r2SCAN run on MoTa₂ (space group P3̄m1, no. 164) finished: charge-current spin polarization Pj (majority spin positive) = 0.0 %, minimum plasma energy ħω_p over all directions = 6.06 eV, largest principal value of the plasma frequency tensor = 6.44 eV, average ρλ product = 7.2 10⁻¹⁶ Ω m², ρλ along the best axis = 6.8 10⁻¹⁶ Ω m², ρλ along the worst axis = 8.0 10⁻¹⁶ Ω m²
r2SCAN+rVV10 run on stannite HgCu₂GeS₄ (space group I4̄2m, no. 121) finished: computed energy gap = 0.32 eV [expt.: HgCu2GeS4 (high-temperature orthorhombic, Pmn21): band gap 1.6 eV]
PBE run on PdSn (space group Pm-3m) finished: average volume per atom = 19.1 Å3/atom [expt.: PdSn (Pnma): volume 18.74 Å³/atom (diffraction)]
r2SCAN+rVV10 run on Li2CaGeO4 (space group I-42m) finished: formation energy from the elements = -2.50 eV atom⁻¹